Calculated properties

According to r²SCAN+U, K3MoSbF5 in P-1, #2 has an E_form of -2.45 eV per atom.

According to r²SCAN+rVV10, TlLuSb2O8 in Imm2, #44 has an E_form of -1.91 eV per atom.

At the r²SCAN+U level, MnTcO3 in R-3 shows an E_form of -1.88 eV per atom.

According to r2SCAN meta-GGA, Cs2AgFeF6 in Fm-3m, #225 has an E_form of -2.58 eV per atom.

According to r²SCANh, LiBO2 in I-42d has an E_form of -2.59 eV per atom. Experiment gives LiBO2 (P21/c) a formation enthalpy of -1019.2 kJ/mol (298.15 K).

At the r2SCAN meta-GGA level, Ba2FeSnO6 in P4/mmm shows an E_form of -2.31 eV per atom.

At the r²SCAN+rVV10 level, CsNbMo2S6 in Pmm2, #25 shows an E_form of -1.23 eV per atom.

According to r²SCAN+U+rVV10, FeF3·2H2O in C2/m, #12 has an E_form of -1.70 eV per atom.

According to r²SCAN+U, Ag2BaMnV2O8 in P-3, #147 has an E_form of -2.14 eV per atom.

According to DFT (PBEsol), Ni4SiB in P-6 has an E_form of -0.47 eV per atom.

At the r2SCAN meta-GGA level, TaMoN in P4/nmm, #129 shows an E_form of -0.89 eV per atom.

According to DFT (PBE), ErPt2Ge in Pnma, #62 (no spin) has an E_form of -1.02 eV per atom.

According to rev-vdW-DF2, Tl2PdSe2 in Pbam, #55 has an E_form of -0.36 eV per atom.

According to r²SCAN+rVV10, Li2InGaS4 in Pc, #7 has an E_form of -1.16 eV per atom.

At the r²SCAN+rVV10 level, Ba2Mn2Sb2O in P63/mmc shows an E_form of -1.40 eV per atom.

According to r²SCAN+rVV10, Sr2BiO3I in P21/m, #11 has an E_form of -2.25 eV per atom.

At the r²SCAN+rVV10 level, KBa3SnSb in R3m, #160 shows an E_form of -0.84 eV per atom.

According to r²SCAN+rVV10, LuBr3 (lutetium bromide) in R-3c, #167 has an E_form of -2.02 eV per atom.

According to r2SCAN meta-GGA, alpha-bismuth oxide has an E_form of -1.28 eV per atom. Measurements on Bi2O3 (P21/c) find a formation enthalpy of -577 kJ/mol (298 K).

At the DFT (PBE) level, La2Cu2Pb in P4/mbm shows an E_form of -0.36 eV per atom.

According to r2SCAN meta-GGA, Rb2Tl5Mn2F11 in Amm2, #38 has an E_form of -2.39 eV per atom.

At the r²SCAN+U level, MnCr5O16 in P21/c, #14 shows an E_form of -1.63 eV per atom.

At the r2SCAN meta-GGA level, VCrRh6 in P-6m2, #187 shows an E_form of -0.28 eV per atom.

According to r²SCAN+U, CaCr2O4 (calcium chromite) in Cmcm, #63 has an E_form of -2.65 eV per atom. In the lab, CaCr2O4 (Pnma) shows a formation enthalpy of -1830 kJ/mol, or -2.71 eV/atom (298 K, thermochemical tables).

According to r²SCAN+rVV10, Na6BiH2Br in P63/mmc, #194 has an E_form of -0.64 eV per atom.

According to r²SCAN+rVV10, PbBiO2I (lead bismuth oxyiodide) in I4mm, #107 has an E_form of -1.25 eV per atom.

According to r2SCAN meta-GGA, Mg2P2O7·2H2O in Imm2, #44 has an E_form of -2.15 eV per atom.

According to r2SCAN meta-GGA, Ba5O(O2)3(OH)2 in P1, #1 has an E_form of -2.10 eV per atom.

According to r²SCAN+U, SrMn4O8 in P-1 has an E_form of -2.02 eV per atom.

At the r²SCAN+rVV10 level, K3Bi4Se8 in R-3m, #166 shows an E_form of -0.76 eV per atom.

At the DFT (PBE) level, CsReO4 (cesium perrhenate) in I41/a, #88 (no spin) shows an E_form of -1.96 eV per atom. When CsReO4 (Pnma) is measured, the formation enthalpy is -1076 kJ/mol (298 K).

According to r2SCAN meta-GGA, FeHfF6 in P-1, #2 has an E_form of -3.42 eV per atom.